First-principles data

O3V2 in C2/c, gap: own, wavelength: 589, thickness: 500 | r2SCAN+U with independent particles and r2SCAN+U's gap | polarization anisotropy of the absorption onset 0.27 eV | α(589 nm) 13.30 per μm | photovoltaic efficiency limit for an absorber thickness of 500 nm 23.1 % | IPA optical dielectric constant 7.65
CaOSZn in P63mc, gap: HSE06, wavelength: 589, thickness: 500 | r2SCAN with independent particles and HSE06's gap | polarization anisotropy of the absorption onset 0.21 eV | α(589 nm) 0.00 per μm | photovoltaic efficiency limit for an absorber thickness of 500 nm 0.0 % | IPA optical dielectric constant 4.35 | νd 24.4
tetragonal GeO2, gap: G0W0, wavelength: 589, thickness: 500 | r2SCAN with independent particles and G0W0's gap | polarization anisotropy of the absorption onset 0.88 eV | α(589 nm) 0.00 per μm | photovoltaic efficiency limit for an absorber thickness of 500 nm 0.0 % | IPA optical dielectric constant 3.52 | νd 63.6 [experimental value: electronic permittivity = 4.1 (in the basal plane)]
monoclinic MgO4W, gap: HSE06, wavelength: 589, thickness: 500 | r2SCAN+U with independent particles and HSE06's gap | polarization anisotropy of the absorption onset 0.20 eV | α(589 nm) 0.00 per μm | photovoltaic efficiency limit for an absorber thickness of 500 nm 0.0 % | IPA optical dielectric constant 4.36 | νd 28.3
CaO3Si-walstromite, gap: HSE06, wavelength: 589, thickness: 500 | r2SCAN with independent particles and HSE06's gap | polarization anisotropy of the absorption onset 0.11 eV | α(589 nm) 0.00 per μm | photovoltaic efficiency limit for an absorber thickness of 500 nm 0.0 % | IPA optical dielectric constant 2.73 | νd 68.7